According to DFT-PBEsol, IrLi2O6Re (R3, #146) has a unit-cell parameter a of 5.062 Å and a unit-cell parameter c of 13.31 Å.
At the DFT-PBE level, CoSi2TiZr (I-4m2, #119) shows a unit-cell parameter a of 3.802 Å, a unit-cell parameter c of 10.68 Å, a ρ of 5.467 g cm⁻³, a mean nearest-neighbour distance of 2.484 Å and a shortest interatomic distance d_min of 2.318 Å.
According to DFT-PBE, Bi on the Zr site in BaO3Zr (R-3m, #166) (25% Bi-doped, under -2% (111) epitaxial strain) has a unit-cell parameter a of 5.860 Å, a unit-cell parameter c of 7.604 Å, a mean distance between the dopant and its 6 nearest neighbours of 2.184 Å and a ΔV_atom/V_atom of 2.263 %.
At the DFT (r2SCAN) level, Ni on the Li site (site 2 of 3) in BrClLi6O2 (P4/mmm, #123) (1 out of 18) shows a unit-cell parameter a of 3.904 Å, a unit-cell parameter c of 7.838 Å, a mean distance between the dopant and its 2 nearest neighbours of 1.962 Å and a ΔV_atom/V_atom of 0.495 %.
As measured, NbSb2 (C2/m) has a = 10.233, b = 3.63, c = 8.329 Å (powder X-ray diffraction, on the paper's own axes) and a density of 8.22 g/cm³ (monoclinic). At the DFT-PBEsol level, NbSb2 (C2/m, #12) shows a unit-cell parameter a of 10.23 Å, a unit-cell edge length b of 3.613 Å, a unit-cell parameter c of 8.307 Å, a ρ of 8.405 g cm⁻³, a mean nearest-neighbour distance of 2.840 Å and a conventional unit cell angle β of 120.0 degrees.
At the DFT-PBE level, Ga on the In site in FH2In (P4/mmm, #123) (1 out of 8) shows a unit-cell parameter a of 3.753 Å, a unit-cell parameter c of 4.303 Å, a mean distance between the dopant and its 4 nearest neighbours of 1.773 Å and a ΔV_atom/V_atom of -2.851 %.
According to DFT-PBE, Pt substituting for Ir in A15 Ti3Ir (Pm-3n) (1 in 8) has a unit-cell parameter a of 5.015 Å, a mean distance between the dopant and its 12 nearest neighbours of 2.819 Å and a ΔV_atom/V_atom of 0.213 %.
As measured, PbSe (Fm-3m) has a = 6.14 Å (rock salt, 298 K) and a density of 8.26 g/cm³ (rock salt). According to DFT (LDA), rock salt PbSe has a unit-cell parameter a of 6.031 Å, a ρ of 8.665 g cm⁻³, a mean nearest-neighbour distance of 3.016 Å and a shortest interatomic distance d_min of 3.016 Å.
According to DFT-PBEsol, As2CaFeMn (I-4m2, #119) has a unit-cell parameter a of 3.795 Å, a ρ of 5.990 g cm⁻³, a mean nearest-neighbour distance of 2.489 Å and a shortest interatomic distance d_min of 2.340 Å.
At the DFT-PBEsol level, ZrTa5C6 (P-3m1) shows a unit-cell parameter a of 3.166 Å and a unit-cell parameter c of 15.52 Å.
As measured, O3PbZr (Pbam) has a density of 8.3 g/cm³. At the DFT-PBE level, O3PbZr (P4mm, #99) shows a unit-cell parameter a of 4.164 Å, a unit-cell parameter c of 4.318 Å, a ρ of 7.684 g cm⁻³, a mean nearest-neighbour distance of 2.150 Å and a mean nearest-neighbour (NN) separation for zirconium of 1.979 Å.
At the DFT-PBEsol level, Nb on the W site in MoO6W (P4cc, #103) (1 out of 4) shows a unit-cell parameter a of 5.317 Å, a unit-cell parameter c of 7.970 Å, a mean distance between the dopant and its 5 nearest neighbours of 1.926 Å and a ΔV_atom/V_atom of 4.975 %.
When HfSi (Pnma) is measured, a = 6.889, b = 3.772, c = 5.223 Å (diffraction, on the paper's own axes). According to DFT (r2SCAN), FeB-type HfSi (Pnma, #62) has a unit-cell parameter a of 6.866 Å, a unit-cell edge length b of 3.773 Å and a unit-cell parameter c of 5.226 Å.
According to DFT (r2SCAN), P substituting for S (site 1 of 3) in Cd4ZnS3Se2 (Cm) (1 in 9) has a unit-cell parameter a of 7.161 Å, a unit-cell edge length b of 4.137 Å, a unit-cell parameter c of 17.41 Å, a mean distance between the dopant and its 4 nearest neighbours of 2.495 Å and a ΔV_atom/V_atom of -0.160 %.
At the DFT-PBE level, O on the N site (site 2 of 2) in δ-MoN (P6_3mc, #186) (1 out of 16) shows a unit-cell parameter a of 5.734 Å, a unit-cell parameter c of 5.689 Å, a mean distance between the dopant and its 6 nearest neighbours of 2.248 Å and a ΔV_atom/V_atom of 0.249 %.
At the DFT-PBEsol level, Cl on the O site (site 4 of 4) in NbO10TaV2 (P4, #75) (1 out of 20) shows a unit-cell parameter a of 6.720 Å, a unit-cell parameter c of 4.374 Å, an avg. dopant–NN distance of 2.377 Å and a ΔV_atom/V_atom of 6.947 %.
At the DFT-PBE level, AlCu2InO4 (P-3m1, #164) shows a unit-cell parameter a of 3.103 Å and a unit-cell parameter c of 11.65 Å.
According to DFT-PBEsol, Sb on the Te site (next to 2 Hg and 2 Zn) in HgTe4Zn3 (Amm2, #38) (with 6.25% antimony) has a unit-cell parameter a of 4.336 Å, a unit-cell edge length b of 8.743 Å, a unit-cell parameter c of 12.43 Å, a mean distance between the dopant and its 4 nearest neighbours of 2.630 Å and a ΔV_atom/V_atom of -0.283 %.
At the DFT (r2SCAN) level, Nb substituting for V in A15 V3Si (Pm-3n) (1 in 24) shows a unit-cell parameter a of 4.697 Å, a mean distance between the dopant and its 14 nearest neighbours of 2.772 Å and a ΔV_atom/V_atom of 1.248 %.
According to DFT-PBEsol, In on the Si site (site 2 of 2) in CSi (Cmc2_1, #36) (6.25% In-doped, under +2% (11-20) epitaxial strain) has a unit-cell parameter a of 3.098 Å, a unit-cell edge length b of 5.441 Å, a unit-cell parameter c of 10.28 Å, a mean distance between the dopant and its 4 nearest neighbours of 2.126 Å and a ΔV_atom/V_atom of 0.983 %.
At the DFT (r2SCAN) level, O4TiV (P-42_1m, #113) shows a unit-cell parameter a of 4.541 Å and a unit-cell parameter c of 5.889 Å.
According to DFT (r2SCAN), CHf4N3 (Pm-3m, #221) has a unit-cell parameter a of 4.542 Å.
At the DFT (r2SCAN) level, CN2Ti3 (P-3m1, #164) shows a unit-cell parameter a of 3.020 Å and a unit-cell parameter c of 7.398 Å.
According to DFT (LDA), CdS3Se3Zn5 (Cm, #8) has a unit-cell parameter a of 19.34 Å, a unit-cell edge length b of 3.881 Å, a unit-cell parameter c of 6.756 Å, a ρ of 5.094 g cm⁻³, a mean nearest-neighbour distance of 2.356 Å and a conventional unit cell angle β of 96.75 degrees.
At the DFT-PBEsol level, F on the O site in CdIn2O4 (I4_1/amd, #141) (1 out of 16) shows a unit-cell parameter a of 6.547 Å, a unit-cell parameter c of 9.273 Å, a mean distance between the dopant and its 4 nearest neighbours of 2.370 Å and a ΔV_atom/V_atom of 1.826 %.
At the DFT-PBE level, Hf3O8Zr (Amm2, #38) shows a unit-cell parameter a of 3.598 Å, a unit-cell edge length b of 7.193 Å and a unit-cell parameter c of 10.48 Å.
In experiments on B2Hf (P6/mmm), a = 3.14, c = 3.47 Å (C32). At the DFT (r2SCAN) level, hexagonal B2Hf shows a unit-cell parameter a of 3.134 Å and a unit-cell parameter c of 3.478 Å.
According to DFT-PBE, Ti on the Nb site in AlNbO4 (Cmmm, #65) (+2% (001) epitaxial strain ({001} in tetragonal indexing), dopant fraction 1/4) has a unit-cell parameter a of 6.561 Å, a unit-cell edge length b of 6.717 Å, a unit-cell parameter c of 2.942 Å, a mean distance between the dopant and its 6 nearest neighbours of 1.988 Å and a ΔV_atom/V_atom of -0.833 %.
At the DFT-PBE level, Eu on the Ga site in beta-GaN (1 out of 16) shows a unit-cell parameter a of 4.603 Å, a mean distance between the dopant and its 4 nearest neighbours of 2.246 Å and a ΔV_atom/V_atom of 3.599 %.
According to DFT-PBEsol, Al on the Ti site in O4SnTi (F-43m, #216) (1 out of 4) has a unit-cell parameter a of 8.567 Å, a mean distance between the dopant and its 4 nearest neighbours of 1.737 Å and a ΔV_atom/V_atom of -1.398 %.
According to PBE+D3(BJ), TaTe2 (P6_3/mmc, #194) has a unit-cell parameter a of 3.639 Å and a unit-cell parameter c of 13.11 Å.
At the DFT-PBEsol level, Si substituting for P in CaZn2P2 (C2/m) (under +1.5% of biaxial strain in the (11-20) plane, 12.5% Si) shows a unit-cell parameter a of 7.009 Å, a unit-cell edge length b of 3.952 Å, a unit-cell parameter c of 6.833 Å, a mean distance between the dopant and its 4 nearest neighbours of 2.437 Å and a ΔV_atom/V_atom of -0.180 %.